Simulation summary

compound & symmetry & case & theory & remark & result & measured \\
\hline
GeSiO$_{4}$ & Cmmm & +2.25% shear, axes [001] and [100] & DFT-PBEsol & - & lowest optical phonon at the zone centre (negative if imaginary) 178.7 cm⁻¹ & - \\
HfZrC$_{2}$ & R$\bar{3}$m & - & revPBE & - & density of states within about 0.2 eV of the Fermi level 0.142 states/eV per atom & - \\
cubic SrTiO3 & Pm-3m & - & SCAN & - & volume 11.9 Å³/atom & volume 11.91 Å³/atom (diffraction) \\
Ga$_{2}$SeS & P$\bar{6}$m2 & - & PBE+D3(BJ) & - & hole mass (harmonic mean over directions) 0.283 m_e & - \\
WMoO$_{4}$ & P$\bar{3}$m1 & - & DFT (LDA) & - & hole mass (harmonic mean over directions) 0.520 m_e & - \\
WMo$_{3}$O$_{12}$ & Pm & ε = +2.4% along [100], all other strain components zero & HSE06@PBE & - & calculated band gap 3.40 eV & - \\
LiLaSb2 & P4/nmm & - & DFT-PBEsol & - & volume 25.6 Å³/atom & - \\
ordered AlTe$_{0.25}$Se$_{0.25}$S$_{0.5}$ & P3m1, #156 & - & DFT-HSE06 & - & calculated smallest direct gap 1.931 eV & - \\
InGaAlAs3 & Imm2 & - & DFT (LDA) & - & volume 24.2 Å³/atom & - \\
delta-GaSe & P63mc & +2.4% biaxial strain in the (0001) plane, other dimensions held & PBE+D3(BJ) & - & energy relative to the unstrained cell 9.700 meV/atom; mean in-plane stress, positive in tension 2.504 GPa & - \\
CdZn$_{2}$S$_{3}$ & P3m1 & -2.4% (0001) biaxial strain & DFT-PBE & - & lowest optical phonon at the zone centre (negative if imaginary) 44.90 cm⁻¹; mean electronic relative permittivity 6.111; long-wavelength refractive index (mean over directions) 2.472 & - \\
Rb$_{3}$As$_{5}$O$_{9}$ & P31m & - & DFT-PBE & - & volume 22.4 Å³/atom & - \\
La$_{4}$SbP$_{3}$ & Pm$\bar{3}$m & - & DFT-PBE & doubtful & longitudinal speed of sound in a polycrystal 4.712 km/s; transverse speed of sound in a polycrystal 2.723 km/s; elastic Debye temperature 290.9 K & - \\
WMoS$_{2}$Te$_{2}$ & - & sheet, biaxially strained in plane by +1.2% & DFT-PBEsol & - & electron affinity 3.89 eV & - \\
YZnSn & Imma & - & DFT-PBEsol & - & density of states within about 0.2 eV of the Fermi level 0.557 states/eV per atom & - \\
MgZn & P6$_{3}$/mmc & -1.2% [0001] uniaxial strain & MACE-MPA-0 (machine-learned potential) & - & volume 18.1 Å³/atom & - \\